{"formula": "Cu₄Mn₃FeIn₈O₂₀", "sg": "Pmm2, no. 25", "xc": "r2SCAN meta-GGA", "volume [Å³ per atom]": 12.6}
{"formula": "Co₆B", "sg": "Pbcm, no. 57", "xc": "r2SCAN meta-GGA", "volume [Å³ per atom]": 9.9}
{"formula": "Cr₃ZnB", "sg": "Cmcm, no. 63", "xc": "r2SCAN meta-GGA", "volume [Å³ per atom]": 11.4}
{"formula": "La₃NiAlS₇", "sg": "P6₃, no. 173", "xc": "r2SCAN meta-GGA", "volume [Å³ per atom]": 22.7}
{"formula": "MoSi", "sg": "P4/nmm, no. 129", "xc": "r2SCAN meta-GGA", "volume [Å³ per atom]": 13.9}
{"formula": "Ni₃GaP₃", "sg": "Cm, no. 8", "xc": "r²SCAN+rVV10", "volume [Å³ per atom]": 13.0}
{"formula": "Ti₂WO₇", "sg": "P1̄, no. 2", "case": "no spin", "xc": "r²SCAN+rVV10", "volume [Å³ per atom]": 10.8}
{"formula": "Ti₂NbAl", "sg": "Fm3̄m, no. 225", "xc": "r2SCAN meta-GGA", "volume [Å³ per atom]": 16.7}
{"formula": "Ca₃(O₃)(SeO₃)₃", "sg": "P1, no. 1", "xc": "r2SCAN meta-GGA", "volume [Å³ per atom]": 15.6}
{"formula": "Ba₂Sr₂BeO₅", "sg": "P1̄, no. 2", "xc": "r2SCAN meta-GGA", "volume [Å³ per atom]": 16.3}
{"formula": "BiGeS4", "sg": "I-42m", "xc": "r²SCAN+rVV10", "volume [Å³ per atom]": 25.6}
{"formula": "Sr₂MgIrO₆", "sg": "Fm3̄m, no. 225", "xc": "r2SCAN meta-GGA", "volume [Å³ per atom]": 12.2}
{"formula": "La₁₀CoPdBi₁₀", "sg": "P4̄, no. 81", "xc": "r2SCAN meta-GGA", "volume [Å³ per atom]": 34.5}
{"formula": "Mo₃Te₄", "sg": "R3̄, no. 148", "case": "no spin", "xc": "r²SCAN+rVV10", "volume [Å³ per atom]": 25.6, "experiment": "Mo3Te4 (R-3): volume = 24.94 Å³/atom (293 K, diffraction)"}
{"formula": "LaTiRuO6", "sg": "P312", "xc": "r²SCAN+U", "volume [Å³ per atom]": 13.3}
{"formula": "FeBSe₃", "sg": "Cc, no. 9", "xc": "r²SCAN+rVV10", "volume [Å³ per atom]": 19.3}
{"formula": "PdTiO₂", "sg": "Pm, no. 6", "xc": "r²SCAN+U+rVV10", "volume [Å³ per atom]": 12.0}
{"formula": "ScHf₃N₅", "sg": "Cmcm, no. 63", "xc": "r2SCAN meta-GGA", "volume [Å³ per atom]": 12.0}
{"formula": "GaTa₃N₆", "sg": "P1, no. 1", "xc": "r2SCAN meta-GGA", "volume [Å³ per atom]": 12.4}
{"formula": "SrInN", "sg": "Cmcm, no. 63", "case": "no spin", "xc": "r2SCAN meta-GGA", "volume [Å³ per atom]": 20.1}
{"formula": "YBiO", "sg": "P1̄, no. 2", "xc": "r²SCAN+rVV10", "volume [Å³ per atom]": 22.8}
{"formula": "YCoC", "sg": "P4/mmm, no. 123", "xc": "r2SCAN meta-GGA", "volume [Å³ per atom]": 15.3}
{"formula": "BaSrTiF₆", "sg": "P4/nmm, no. 129", "xc": "r²SCAN+U", "volume [Å³ per atom]": 16.5}
{"formula": "Mg₂WSe₅", "sg": "P2₁/c, no. 14", "xc": "r²SCAN+rVV10", "volume [Å³ per atom]": 22.8}
{"formula": "ZrCoRh₂", "sg": "I4/mmm, no. 139", "xc": "r2SCAN meta-GGA", "volume [Å³ per atom]": 15.2}
{"formula": "Sc₂IrPt₄AlB₂", "sg": "P4/mbm, no. 127", "xc": "r2SCAN meta-GGA", "volume [Å³ per atom]": 13.9}
{"formula": "Fe₃GaO₆", "sg": "C2/m, no. 12", "xc": "r²SCAN+U", "volume [Å³ per atom]": 10.9}
{"formula": "Cs₃Na₂Al₃TiF₁₈", "sg": "R3m, no. 160", "xc": "r2SCAN meta-GGA", "volume [Å³ per atom]": 17.7}
{"formula": "Rb2SbCl6", "sg": "P4/mmm", "xc": "HSEsol", "volume [Å³ per atom]": 29.5, "experiment": "Rb2SbCl6 (Fm-3m): volume = 28.96 Å³/atom (293 K, diffraction)"}
{"formula": "Sc₂O₃", "sg": "R3̄c, no. 167", "xc": "r2SCAN meta-GGA", "volume [Å³ per atom]": 11.7, "experiment": "Sc2O3 (Ia-3): volume = 11.80 Å³/atom (diffraction)"}
{"formula": "CuCoGeO₄", "sg": "Imma, no. 74", "xc": "r²SCAN+U+rVV10", "volume [Å³ per atom]": 10.2}
{"formula": "Mn₂PtAl", "sg": "I4̄m2, no. 119", "xc": "r2SCAN meta-GGA", "volume [Å³ per atom]": 14.3}